Cs2KCa2Cl7 in I4/mmm was studied in r²SCAN+rVV10, where its in-plane (ab) electron effective mass equals 0.44 m_e and its electron effective mass along [001] equals 0.50 m_e.
monoclinic AgAuBr$_2$Cl$_2$ in C2/c was studied in r²SCAN+rVV10, where its effective mass of electrons at an angle of 3° to the crystallographic a axis equals 0.64 m_e, its m$_e$* at 3° from the ab-plane normal equals 0.89 m_e and its electron effective mass along [010] equals 4.0 m_e.
trigonal NaNiRhCl$_6$ in P-31c was studied in r²SCAN+U, where its in-plane (ab) electron effective mass equals 12 m_e and its electron effective mass along [001] equals 16 m_e.
Within r²SCAN+rVV10, RbCeNiSe3 in Cmcm is found to have an electron effective mass along [001] of 7.1 m_e and an effective electron mass in the a direction of 16 m_e.
Within r²SCAN+U, monoclinic CrOF in P2$_1$/m is found to have an electron effective mass along [010] of 5.3 m_e.
Within r²SCAN, defect chalcopyrite cadmium thiogallate is found to have an in-plane (ab) electron effective mass of 0.23 m_e and an electron effective mass along [001] of 0.29 m_e. Experiment gives it an electron mass of 0.19 m_e (single crystal, in the basal plane, 10 K, analysis of measured exciton spectra) and an electron mass of 0.21 m_e (single crystal, along c, 10 K, analysis of measured exciton spectra).
Within r²SCAN+U, Na3In2CrO6 in C2/m is found to have an electron effective mass along [010] of 0.35 m_e, an effective electron mass in the a direction of 0.35 m_e and a m$_e$* (⊥ ab) of 0.47 m_e.
Within r²SCAN, CsLiMnS2 in I-4m2 is found to have an in-plane (ab) electron effective mass of 1.4 m_e and an electron effective mass along [001] of 7.2 m_e.